{"compound": "Be-Fe-Co compound BeFeCo2", "space_group": "P4/mmm", "method": "PET-OMat-S (machine-learned potential)", "softest optical mode frequency at q = 0 (negative if unstable) [cm^-1]": 152.4}
{"compound": "Ca2In3As3", "space_group": "P4mm", "system": "-0.5% uniaxial strain along [110]", "method": "LDA", "DOS within ~0.2 eV of EF [states/eV per atom]": 0.281}
{"compound": "cubic SrFeO3", "system": "in the ferromagnetic phase", "method": "HSE06", "largest local magnetic moment (spin contribution) [μ_B]": 3.691, "lab value": "SrFeO3 (perovskite, Pm-3m): ordered moment 2.7 μB (for Fe, 77 K, helical spin structure)"}
{"compound": "tungsten platinum sulfide WPtS4", "space_group": "P2/m", "system": "under 1.5 GPa pressure", "method": "r2SCAN+rVV10", "unit-cell edge length a [angstrom]": 5.282, "lattice parameter b [angstrom]": 3.396, "unit-cell edge length c [angstrom]": 6.179, "theoretical density [g cm⁻³]": 7.601, "average nearest-neighbor distance [angstrom]": 2.395, "distance from tungsten to the closest atom in its first coordination shell [angstrom]": 2.379}
{"compound": "lanthanum palladium germanide LaPd2Ge2", "space_group": "I4/mmm", "system": "under +6.75% shear between [100] and [001]", "method": "PBEsol", "DOS within ~0.2 eV of EF [states/eV per atom]": 0.551, "strain energy per atom [meV atom⁻¹]": 14.66, "σ_shear [GPa]": 3.597}
{"compound": "InSbTe3", "system": "sheet, +3% biaxial strain in its plane", "method": "PET-MAD-S 1.6 (machine-learned potential)", "strain energy per atom [meV atom⁻¹]": 13.49, "mean normal membrane stress (tension positive) [N/m]": 2.131}
{"compound": "GaB3N2As2", "space_group": "Pmm2", "method": "MACE-MPA-0 (machine-learned potential)", "remark": "doubtful: it includes the strain energy of another functional's geometry", "formation enthalpy [eV atom⁻¹]": 0.17}
{"compound": "KLaTiO4", "space_group": "P4/nmm", "system": "at 2.5 GPa", "method": "LDA", "cell volume per atom [Å³ per atom]": 13.3, "lab value": "KLaTiO4 (P4/nmm) at ambient pressure: volume 14.20 Å³/atom (298 K, diffraction)"}
{"compound": "Ru-Co-Pt-Ir compound RuCoPtIr", "space_group": "P4mm", "method": "WC", "DOS within ~0.2 eV of EF [states/eV per atom]": 1.123, "mean carrier speed at the Fermi energy [10⁵ m/s]": 3.676, "spin polarization near the Fermi level [%]": -29.68, "largest local magnetic moment (spin contribution) [μ_B]": 1.548}
{"compound": "Cr3Ge", "space_group": "Pm-3n", "system": "+2% biaxial strain in the (001) plane", "method": "PBE", "DOS within ~0.2 eV of EF [states/eV per atom]": 0.814, "strain energy per atom [meV atom⁻¹]": 12.84, "mean biaxial stress (tension positive) [GPa]": 8.807}
{"compound": "W3MoGeSi7", "space_group": "Pm", "system": "(010) plane strained biaxially by -3%", "method": "LDA (VWN)", "DOS within ~0.4 eV of EF [states/eV per atom]": 0.120}
{"compound": "InB3N4", "space_group": "Pm", "method": "rev-vdW-DF2", "formation enthalpy [eV atom⁻¹]": -0.59}